Calculated properties

| Crystal | Space group | Case | Theory | Mean atomic volume [Å³/atom] | expt. |
|---|---|---|---|---|---|
| In₂AlAsSb₂ | P3m1, trigonal | - | DFT-LDA | 30 | - |
| HfAuAl | Amm2, orthorhombic | - | HSEsol | 18 | - |
| Rb2O | P63/mmc | - | DFT (PBEsol) | 36 | Rb2O (Fm-3m): volume = 25.52 Å³/atom (diffraction) |
| Sn₂GeSe₃ | P3m1, trigonal | (112̄0) in-plane biaxial strain of +1.6% | r2SCAN meta-GGA | 27 | - |
| MoSnO₄ | P2₁3, cubic | - | r2SCAN meta-GGA | 16 | - |
| tantalum pentoxide | Cmmm, orthorhombic | optimized from a Cmmm geometry | HSE06 hybrid DFT | 14 | Ta2O5 (Pmmm): volume = 12.73 Å³/atom (diffraction) |
| La₃Zr₂N₄ | P3̄m1, trigonal | - | OFR2 | 17 | - |
| Mn₂Pd₃Cu | P4/mmm, tetragonal | - | BEEF-vdW | 15 | - |